| crystal | space group | case | theory | remark | result | measured |
|---|---|---|---|---|---|---|
| AlIrNiY₂ | Imm2 | neutral missing Ni atom, 30-atom supercell | DFT-r2SCAN | - | mean outward displacement of first-shell atoms from the defect site 0.031 angstrom; maximum atomic displacement in the host lattice 0.111 angstrom | - |
| N₃Ti₄ | R3̄m | (112̄0) surface, 7.4 Å slab | DFT-HSE06 | doubtful: it includes the strain energy of another functional's geometry | surface energy γ 2.83 J/m² | - |
| F₆IrK | - | (112̄0) thin film, ~8 Å thick, indexed on the ordered crystal's axes, outermost F replaced by Cl | DFT-HSE06 | - | E_vac − E_VBM 8.13 eV | - |
| D019 WIr3 | P63/mmc | Y substituting for W, 1 in 6 | MS-PBEl | - | density of states within about 0.4 eV of the Fermi energy 0.456 states/eV per atom | - |
| BaSnZnSb2 | Cc | neutral Ba vacancy, 30-atom cell | DFT-r2SCAN | - | mean outward displacement of first-shell atoms from the defect site -0.035 angstrom; maximum atomic displacement in the host lattice 0.219 angstrom | - |
| CSi₂ | I4₁/amd | (110) surface, 8.0 Å slab | DFT-HSE06 | doubtful: it includes the strain energy of another functional's geometry | surface energy γ 2.09 J/m² | - |
| Fe₂Mn₂Ni₅Pd | Pmmm | - | BEEF-vdW | - | magnetic moment per atom 1.58 Bohr magnetons per atom | - |
| InGaWO6 | P-421m | (100) surface, 7.0 Å film | r2SCAN+rVV10 | - | surface energy γ 1.29 J/m² | - |
| K2NiF6 | Fm-3m | (110) surface, 5.7 Å film | DFT-HSE06 | - | calculated smallest valence-to-conduction band gap at the same k-point 4.813 eV | - |
| CoSSe | P2₁3 | (001) surface, 5.6 Å slab | DFT-r2SCAN | - | E_vac − E_VBM 5.12 eV | - |
| CIn₂Ti₄ | I4₁/amd | (001) surface, 6.4 Å slab | DFT-PBEsol | - | surface energy γ 1.25 J/m² | - |
| osbornite (NTi) | - | - | OFR2 | - | density of states within about 0.4 eV of the Fermi energy 0.409 states/eV per atom | - |
| BeBr₃Cs | Cmc2₁ | Se at the Br position (next to 2 Be), sublattice concentration 1/18 | DSH | - | calculated energy of the lowest unoccupied state relative to the highest occupied state 3.885 eV; net magnetic moment of the simulation cell (spin only) 1 μ_B; largest on-site spin moment 0.550 μ_B | - |
| In3Al2N2P3 | R3m | (11-20) surface, 7.6 Å film | DFT-HSE06 | doubtful: the run may have ended in a false, metastable or unconverged electronic or spin state | calculated band gap Eg 1.57 eV | - |
| NaCl-type InTe | - | W at the In position, sublattice concentration 1/16 | DFT-r2SCAN | - | density of states within about 0.4 eV of the Fermi energy 0.403 states/eV per atom | - |
| ordered Mg₀.₂₅Zn₀.₇₅S | Pmm2 | - | RS-DDH | - | calculated largest energy gap near the Fermi level 3.781 eV; calculated energy of the lowest unoccupied state relative to the highest occupied state 3.781 eV | Mg0.25Zn0.75S (alloy, P63mc): band gap = 3.95 eV (film, 300 K, optical transmission) |
| C₃Si₂ | Cm | N at the C position (site 6 of 6), sublattice concentration 1/30 | DFT-HSE06 | - | a 10.06 angstrom; b-axis length 3.013 angstrom; c lattice constant 7.294 angstrom; ⟨d⟩ from the doped site to its 4 NNs 1.824 angstrom; per-atom volume change ΔV/V0 0.550 % | - |
| FeMn₂O₉Sr₃ | P3m1 | Rb at the Sr position (site 2 of 3), sublattice concentration 1/9 | DFT-PBEsol | - | energy of substitution 4.64 eV | - |
| VPt2Pd | P4/mmm | neutral N interstitial, 32-atom cell, from the pure elements | DFT-PBEsol | - | ΔEf 1.51 eV | - |
| KLuO2 | P63/mmc | neutral Lu vacancy, 32-atom cell, from the pure elements | SCAN+rVV10 | doubtful: it includes the strain energy of another functional's geometry | ΔEf 13.21 eV | - |
| HgMgS₃Zn | Imm2 | (010) surface, 8.0 Å slab | HSE12s | - | calculated band gap Eg 2.58 eV | - |
| CdHgMg₂Se₄ | P3m1 | - | MACE-MPA-0 (machine-learned potential) | - | average volume per atom 28.9 A^3/atom | - |
| rock-salt GaTe | Fm-3m | (001) surface, 17.4 Å film | r2SCAN-L | - | density of states within about 0.2 eV of the Fermi energy 0.390 states/eV per atom | - |
| In₄Ni₃ | C2/m | (001) surface, 9.8 Å slab | BLYP | - | calculated band gap Eg 0.00 eV | - |